Computed values

Crystal	Symmetry	System	Functional	Remark	Highest optical phonon frequency at Γ [cm^-1]	lab value
TiCoPtCu	Pmmm	-	MACE-MPA-0 (machine-learned potential)	without LO-TO splitting	265	-
2H-tungsten diselenide	P6₃/mmc	under biaxial strain of +1% in the (0001) plane	PET-OMat-S+D3(BJ) (machine-learned potential)	without LO-TO splitting	303	unstrained WSe2 (P63/mmc): highest zone-centre phonon 310 cm⁻¹ (resonant Raman scattering)
Ta₃Mo₅Si₈	Pmm2	-	PET-OMat-S (machine-learned potential)	without LO-TO splitting	415	-
w-boron nitride	-	applied [1-100]–[11-20] shear of +2.25%	DFT (PBEsol)	without LO-TO splitting	1118	unstrained BN (hexagonal, AA' stacking, P63/mmc): highest zone-centre phonon 1367 cm⁻¹ (infrared spectroscopy)
GeSi₆C₇	R3m	-	SevenNet-0+D3(BJ) (machine-learned potential)	without LO-TO splitting	855	-
AuAsTe₂	P3m1	-	SevenNet-0 (machine-learned potential)	doubtful: it relaxed to a cell whose proportions differ from the given one's by over 8%; without LO-TO splitting	139	-
Ti₂NBr	P-6m2	under biaxial strain of +2% in the (0001) plane	PET-OMat-S (machine-learned potential)	without LO-TO splitting	419	-
Ge₂BiGaS₅	P3m1	-	DFT (LDA)	without LO-TO splitting	298	-
NaGa₄	I4/mmm	uniaxially strained by +1% along [001]	AM05	without LO-TO splitting	242	-
HfSiCSn	P3m1	-	SevenNet-l3i5 (machine-learned potential)	without LO-TO splitting	927	-
Cs₂LiBiCl₆	P4/mmm	-	DFT (PBE)	without LO-TO splitting	256	-
aluminum nitride	-	-	DFT (PBEsol)	without LO-TO splitting	716	AlN (F-43m): highest zone-centre phonon 646 cm⁻¹ (film, infrared spectroscopic ellipsometry)
CaZnBiF	P4/nmm	-	DFT (PBEsol)	without LO-TO splitting	248	-
molybdenum phosphide	P-6m2	under biaxial strain of -1% in the (10-10) plane	DFT (r2SCAN)	without LO-TO splitting	419	unstrained MoP (P-6m2): highest zone-centre phonon 409 cm⁻¹ (single crystal, Raman at room temperature)
In2Ga2SbAs3	R3m	-	PET-OMat-S (machine-learned potential)	without LO-TO splitting	239	-
ordered Cd₀.₂₅Zn₀.₇₅S₀.₇₅Se₀.₂₅	Cm	under biaxial strain of -0.8% in the (001) plane	DFT (PBE)	without LO-TO splitting	309	-